Calculated properties

| compound | space group | system | lab value | method | remark | result |
|---|---|---|---|---|---|---|
| LuGaO$_3$ | R3m | - | - | MACE-MPA-0 (machine-learned potential) | without LO-TO splitting | highest zone-center phonon frequency 678 cm⁻¹ |
| CoCs$_2$SeSF | Cm | +2% axial strain along [11$\bar{2}$0] at fixed cross-section | - | DFT-HSE06 | - | theoretical smallest direct gap 1.965 eV; energy relative to the unstrained cell 2.617 meV/atom; uniaxial stress, positive in tension 1.771 GPa |
| Al$_2$MgO$_4$ | Cmcm | - | Al2MgO4 (Fd-3m): volume 9.87 Å³/atom (diffraction) | rigid-ion Morse (force field) | - | volume 8.5 Å³ per atom |
| CO | Pnma | 0.5 GPa | - | GW (G0W0@HSE06) | - | onset of strong absorption (10 per μm) 11.65 eV; extinction coefficient at 589 nm 0.000 |